Computed values

* Gd10Si8O3 (P6/mmm): r²SCAN average volume per atom 20 Å^3/atom
* RuMn2Ta3 (#123): r²SCAN average volume per atom 15 Å^3/atom
* PtPd3Y2Ge4 (#115): r²SCAN average volume per atom 18 Å^3/atom
* In4Mg2Sc (#65): r²SCAN average volume per atom 24 Å^3/atom
* C2H5Cl (P21/c): r2SCAN+rVV10 average volume per atom 10 Å^3/atom [lab value: volume = 11.05 Å³/atom (120 K, diffraction)]
* YPt4Ge12 (Im-3): r²SCAN average volume per atom 19 Å^3/atom
* CrCa4N4 (#62): r²SCAN average volume per atom 16 Å^3/atom
* C15H18Cl2S2 (#15): r2SCAN+rVV10 average volume per atom 10 Å^3/atom
* In3Rh4Hf (#139): r²SCAN average volume per atom 17 Å^3/atom
* Ru2CoRbO8 (#12): r2SCAN+U average volume per atom 16 Å^3/atom
* Hf2ZrCu (P4/mmm): r²SCAN average volume per atom 20 Å^3/atom
* ordered BaAuAs0.5P0.5 (#187): r2SCAN+rVV10 average volume per atom 26 Å^3/atom
* ordered TiMnIrGe0.5Si0.5 (#115): r²SCAN average volume per atom 13 Å^3/atom
* Zn6CuPt2 (#12): r²SCAN average volume per atom 14 Å^3/atom
* RbCrSnTe3 (P21/m): r2SCAN+rVV10 average volume per atom 34 Å^3/atom
* Al4Ag3MgBa2 (#115): r²SCAN average volume per atom 24 Å^3/atom
* Nb5SiB2 (#140): r²SCAN average volume per atom 14 Å^3/atom
* SnCuRh2 (#123): r²SCAN average volume per atom 15 Å^3/atom [lab value: SnCuRh2 (Fm-3m): volume = 14.51 Å³/atom (diffraction)]
* Fe2MoV5 (#139): r²SCAN average volume per atom 13 Å^3/atom
* Rh4GaGe3 (R3): r²SCAN average volume per atom 14 Å^3/atom
* LiEuIrH6 (F-43m): r²SCAN average volume per atom 10 Å^3/atom
* TlSrIO6 (P-31c): r²SCAN average volume per atom 15 Å^3/atom
* CuAg3S2 (#1): r²SCAN average volume per atom 21 Å^3/atom [lab value: CuAg3S2 (I41/amd): volume = 18.41 Å³/atom (diffraction)]
* Np2CoCsS4 (#63): r²SCAN average volume per atom 25 Å^3/atom
* La(H2PO2)3·H2O (#2): r2SCAN+rVV10 average volume per atom 11 Å^3/atom
* RaFe2P2O8 (#2): r2SCAN+U average volume per atom 13 Å^3/atom
* LiCu2BP2O10H2 (#15): r²SCAN average volume per atom 10 Å^3/atom [lab value: volume = 9.64 Å³/atom (296 K, diffraction)]
* Cr2AmP4O14 (#2): r2SCAN+U average volume per atom 13 Å^3/atom
* ordered Sr0.25Ca0.75Se (#65): r2SCAN+rVV10 average volume per atom 27 Å^3/atom
* Pu2Se3 (#62): r2SCAN+rVV10 average volume per atom 26 Å^3/atom
* ScNpO4 (Cmmm): r2SCAN+U average volume per atom 13 Å^3/atom
* Sr2Ni3CuSb4 (P-4m2): r²SCAN average volume per atom 21 Å^3/atom